Computed values

Crystal, Symmetry, Case, Theory, Remark, Theoretical Eg [eV], experiment
Li4SO3, "P3m1, trigonal", -, r2SCAN meta-GGA, -, 0.25, -
In2GaAlSe6, Cm, "sheet, 1 layer", PBE+D3(BJ), -, 1.16, -
Ga2Al2SiO8, C2/m, "(001) surface, 22.3 Å film", GGA-PBEsol, -, 1.83, -
K2S (potassium sulfide), "Fm-3m, cubic", "(111) facet, 8.6 Å film", LAK, -, 2.38, -
Al2GaNb3N8 (aluminum gallium niobium nitride), "Pm, monoclinic", -, GGA-PBE, -, 1.73, -
GeS2-II, -, -, HSE06@PBE, -, 3.41, GeS2 (phase not stated): band gap 3.4 eV
wurtzite GaN, P63mc, "(10-10) surface, 8.3 Å film", HSE06@PBE, -, 2.84, "bulk GaN (wurtzite, P63mc): band gap 3.5 eV (300 K)"
Ti2GaAs3, P-6m2, "(11-20) surface, 3.6 Å film", r2SCAN meta-GGA, -, 0.00, -
Li4ZrPbO6 (lithium zirconium lead oxide), "C2, monoclinic", -, HSE06 hybrid DFT, -, 3.78, -
MoSi3C4, P3m1, "(11-20) surface, 6.2 Å film", GGA-PBEsol, -, 0.16, -
Ru2PSb (010), "Pmn2_1, orthorhombic", 19.4 Å film, PW91, -, 0.00, -
Cd2HgS2Se, "P3m1, trigonal", -, GGA-PBE, doubtful: the gap is so narrow that the bands may be crossed or inverted, 0.13, -
c-BP, -, -, DFT-LDA, -, 1.19, "band gap 2.0 eV (adamantine, 300 K)"
Ga2Se3, -, "(010) film, about 12 Å thick, with S for the outermost Se", WC, -, 1.31, -
Bi, -, "(11-20)-cut slab, about 9 Å thick, with Sn for the outermost Bi", HSEsol, -, 0.00, -
Hf2ZrSiO8, "I-4, tetragonal", -, PBE0, -, 6.72, -
InPtZn, Imma, -, r2SCAN meta-GGA, -, 0.00, -
CuPt-ordered GaAlAs2, "R3m, rhombohedral", -, GGA-PBE, -, 0.82, -
GeS (11-20), "R3m, rhombohedral", 5.6 Å film, HSE06@PBE, -, 1.09, "bulk GeS (Pnma): band gap 1.59 eV (single crystal, room-temperature absorption)"
Ga2SeS, R3m, "sheet, 3 layers", PBE+D3, -, 1.24, -
BaPtSb, P-6m2, "(11-20) surface, 6.8 Å film", GGA-PBEsol, -, 0.00, "bulk BaPtSb (P-6m2): band gap 0 eV (a metal, no gap)"
Na2Se2S, "Cmc2_1, orthorhombic", -, GW (G0W0@PBE), -, 1.66, -
Cd2ZnS2Se (11-20), "P3m1, trigonal", 4.1 Å film, PBE0@PBE, -, 3.86, -
Hf2ZrSSe5, "Cm, monoclinic", -, DFT-LDA, -, 0.43, -
SnPtSe4, P2/c, "sheet, 1 layer", r2SCAN+rVV10, -, 1.63, -
wurtzite AlP, P63mc, "(11-20) surface, 9.7 Å film", HSE06 hybrid DFT, -, 2.61, bulk AlP (F-43m): band gap 2.5 eV (300 K)
Sr3CaSi8 (strontium calcium silicide), "C222, orthorhombic", -, GGA-PBEsol, -, 0.00, -
wurtzite ZnS (10-10), "P6_3mc, hexagonal", 16.4 Å film, HSE06@PBE, -, 3.47, "bulk ZnS (2H, P63mc): band gap 3.91 eV (2 K, gap at Gamma)"
wurtzite MgO (10-10), "P6_3mc, hexagonal", 5.7 Å film, HSE06@PBE, -, 4.55, "bulk MgO (Fm-3m): band gap 7.7 eV (direct, optical)"
BaHCl, -, "(100)-cut slab, about 9 Å thick, with Ca for the outermost Ba", HSE06@PBE, -, 5.15, -
K4Sb2O5, Amm2, -, SCAN, doubtful: the gap is so narrow that the bands may be crossed or inverted, 0.02, -
Cd2Zn2PbGeO8, "Pmm2, orthorhombic", -, HSE06 hybrid DFT, -, 1.50, -